[MACE-MPA-0 (machine-learned potential)] Zr2ScCo3 (Immm): atomic volume = 16.0 Å³ per atom
[TASK] In2CF2 (R-3m) (remark: doubtful): reciprocal of the direction-averaged inverse hole effective mass = 0.220 m_0
[r2SCAN meta-GGA] ordered Zr0.25Ti0.75O2 (Pm), uniaxial [010] strain of +1.2%: reciprocal of the direction-averaged inverse hole effective mass = 1.504 m_0, energy relative to the unstrained structure = 1.551 meV/atom, uniaxial stress (tension positive) = 3.550 GPa
[HSE06 hybrid DFT] Na2LiWO3H3 (R3): computed direct band gap = 4.814 eV
[DFT (PBEsol)] Pd2AgSb (P4/mmm): elastic modulus C13 = 144.7 GPa, elastic modulus C33 = 156.1 GPa, elastic modulus C44 = 57.52 GPa, Poisson's ratio (Hill) = 0.423, polycrystalline longitudinal elastic wave velocity v_l = 3.942 km s⁻¹, polycrystalline transverse sound velocity = 1.441 km s⁻¹
[PET-OMat-S (machine-learned potential)] LiAuBi2Se4 (P2/m) (remark: without LO-TO splitting): highest Γ-point phonon frequency = 229 cm-1
[DFT (PBEsol)] V2Cu3Ni3 (Pmmm), uniaxial [010] strain of +3.6%: N(E) within ~0.2 eV of E_F = 1.269 states/eV per atom, spin polarization P close to the Fermi level = 75.68 %, maximum site-projected spin moment = 1.587 Bohr magnetons, energy relative to the unstrained structure = 3.416 meV/atom, uniaxial stress (tension positive) = 3.121 GPa
[r2SCAN meta-GGA] MgLaPtIn3 (Pmma), -1.5% biaxial strain in the (001) plane: longest Mg–neighbour distance in the first coordination sphere = 2.589 angstrom, (001) out-of-plane strain = 1.139 %
[AM05] MgCdPbSnTe4 (P2/m) (remark: doubtful: it includes the strain energy of another functional's geometry): ΔH_f = -0.42 eV atom⁻¹
[SOGGA] Zn3PrBi2 (P-3m1), +3.6% biaxial strain in the (0001) plane, other dimensions held: total magnetic moment per atom = 0.42 Bohr magnetons per atom
[DD-r2SCANH] beta-Ge3N4 (P6_3/m), +3% biaxial strain parallel to (11-20): computed E_g = 3.79 eV
[MACE-MPA-0+D3(BJ) (machine-learned potential)] Li3ReO4 (Imm2): atomic volume = 11.9 Å³ per atom
[MACE-MPA-0 (machine-learned potential)] InGaAlTe4 (P-4), ordering with P-4 symmetry, 67% of pairs unlike (remark: doubtful): bulk elastic modulus = 20 GPa
[DFT (PBEsol)] rock-salt CdTe, +1.5% biaxial strain parallel to (111): atomic volume = 27.1 Å³ per atom [experiment: unstrained CdTe (F-43m): volume = 34.01 Å³/atom (diffraction)]
[DFT (PBEsol)] TiNiCu2 (P2_1/m), -0.5% biaxial strain parallel to (001): atomic volume = 12.1 Å³ per atom
[HSE06 hybrid DFT] Ag2AlBO4 (I-4): computed E_g = 2.49 eV